[TPSS] Ba2ZrTiO6 (Fm-3m): calculated band-gap energy = 2.45 eV [observed: Ba2ZrTiO6 (alloy, Pm-3m): band gap 3.3 eV (diffuse reflectance)]
[CHGNet 0.3.0 (machine-learned potential)] Hf2CN (#166), +1% uniaxial strain along [100]: volume per atom = 12.1 A^3/atom
[PET-OMat-S (machine-learned potential)] Fe4CoNi (#6): volume per atom = 11.4 A^3/atom
[PET-OMat-S (machine-learned potential)] Li2WO4 (Fd-3m): volume per atom = 11.3 A^3/atom [observed: Li2WO4 (C2/c): volume 10.36 Å³/atom (diffraction)]
[PET-OMat-S (machine-learned potential)] HfCoPtSi2 (#67): Voigt–Reuss–Hill shear modulus = 79.14 GPa, Hill Young's modulus E_H = 207.5 GPa, polycrystalline Poisson's ratio ν (Hill average) = 0.311, isotropic aggregate V_P = 5.102 km/s, transverse elastic wave velocity in the polycrystal = 2.671 km/s, Debye temperature from elastic constants = 363.7 K
[SevenNet-0+D3(BJ) (machine-learned potential)] Cd2ZnTe3 (#119), at 3 GPa: volume per atom = 30.5 A^3/atom
[r2SCAN] Au5Cu3Sn8 (#12), +0.75% biaxial strain in the (001) plane: density of states within about 0.4 eV of the Fermi energy = 0.334 states/eV per atom, total energy per atom referenced to zero strain = 0.965 meV/atom, average in-plane stress (tensile positive) = 0.911 GPa
[PBE] CaHF (#216): formation energy from the elements = -2.24 eV atom⁻¹
[HSE06] CdCl2-type NiCl2, +2% biaxial strain in the (0001) plane, other dimensions held: calculated band-gap energy = 4.12 eV [observed: unstrained NiCl2 (R-3m): band gap 4.7 eV (single crystal, 100 K, photoconductivity)]
[LDA] CaZn2P2 (#164): m_h* (harmonic average over directions) = 0.206 mₑ
[PBE] L12 ScAl3, -1.5% biaxial strain in the (001) plane: density of states within about 0.2 eV of the Fermi energy = 0.322 states/eV per atom, average Fermi velocity = 7.257 10⁵ m/s, total energy per atom referenced to zero strain = 5.084 meV/atom, average in-plane stress (tensile positive) = -3.219 GPa
[MACE-MPA-0 (machine-learned potential)] Mg5Hg2O7 (#166) (remark: without LO-TO splitting): highest phonon wavenumber at q = 0 (without LO–TO splitting) = 551 1/cm
[AM05] YGaGe (P-62m), on the lattice of YGaPb (remark: doubtful): density of states within about 0.2 eV of the Fermi energy = 0.549 states/eV per atom
[PBE0@PBE] rocksalt BaS (#225): calculated direct gap E_g,dir = 3.974 eV [observed: smallest direct gap 3.94 eV (NaCl structure, 2 K, at X)]
[PET-OMAD-S (machine-learned potential)] IrPtGeSi (#6), +3% biaxial strain in the (001) plane, other dimensions held: total energy per atom referenced to zero strain = 33.80 meV/atom, average in-plane stress (tensile positive) = 11.09 GPa
[PBE] KLiAu2S2 (#38), -0.8% biaxial strain in the (001) plane (remark: without LO-TO splitting): highest phonon wavenumber at q = 0 (without LO–TO splitting) = 324 1/cm
[HSE06@PBE] AgNbO3 (Pm-3m), on the lattice of NaNbO3: calculated direct gap E_g,dir = 3.652 eV [observed: unstrained AgNbO3 (Pbcm): band gap 2.8 eV (polycrystal, UV-vis absorption)]
[r2SCAN] GaB4P4As (R3m): lowest optical phonon frequency at Γ (imaginary shown as negative) = 87.89 1/cm
[PBE] GeSi2N4 (#74), +1.6% biaxial strain in the (001) plane, other dimensions held (remark: without LO-TO splitting): highest phonon wavenumber at q = 0 (without LO–TO splitting) = 841 1/cm
[PBE] Zr2CoCu (#6), +0.75% uniaxial strain along [001]: calculated band-gap energy = 0.00 eV
[vdW-DF-C09] MgCr2O4 (#36), +1% uniaxial strain along [001]: average electron effective mass = 2.12 mₑ
[PET-OMAD-S (machine-learned potential)] Sn2Ge5Si5 (#1): bulk elastic modulus = 67 GPa
[PBE] TaSi2C3 (#156), +1% biaxial strain in the (11-20) plane, other dimensions held: average nearest-neighbor distance = 1.955 Å, minimum first-shell distance around Si = 1.922 Å, distance from silicon to the furthest atom in its first coordination sphere = 1.978 Å
[PBEsol] BN, sheet, +3% biaxial strain in its plane: lowest optical phonon frequency at Γ (imaginary shown as negative) = 807.3 1/cm
[PBE+D3(BJ)] RuBr3 (#193), -2.4% biaxial strain in the (0001) plane: volume per atom = 24.9 A^3/atom [observed: unstrained RuBr3 (P63/mcm): volume 26.69 Å³/atom (293 K, diffraction)]
[PBE+D3(BJ)] InSb3S6 (#160), +4.5% shear strain between [11-20] and [1-100]: m_h* (harmonic average over directions) = 0.754 mₑ, total energy per atom referenced to zero strain = 4.042 meV/atom, τ_shear = 1.219 GPa
[RPBE] HgF2 (#225): c11 = 118.4 GPa, c12 = 48.38 GPa, c44 = -2.68 GPa
[PBEsol] GaAl2BN4 (#1) (remark: doubtful: the cells may differ in a second way, such as a distortion that only some of them made, so their differences needn't come from the stated change): average electron effective mass = 0.44 mₑ
[PBEsol] NaCl-type CsI, +3% biaxial strain in the (111) plane, other dimensions held: ε_s = 6.3 [observed: unstrained CsI (Pm-3m): static permittivity 6.49 (temperature doubtful, printed as about 20 K)]
[MACE-MPA-0 (machine-learned potential)] LuBiAl2O6 (#123): Voigt–Reuss–Hill shear modulus = 116.0 GPa, Hill Young's modulus E_H = 289.0 GPa, c11 = 312.3 GPa, c12 = 127.7 GPa, c13 = 123.8 GPa, c33 = 330.8 GPa
[PBE] Ge3Sb2Se3Te3 (C2/m): lattice parameter along the a axis = 12.99 Å, unit-cell edge length b = 5.959 Å, lattice parameter c = 8.358 Å, mass density = 5.791 g/cm3, average nearest-neighbor distance = 2.849 Å, ∠(a, c) of the conventional cell = 106.6 deg
[HSE06@PBE] CdAl2Te4 (#82), at 4 GPa: calculated direct gap E_g,dir = 2.395 eV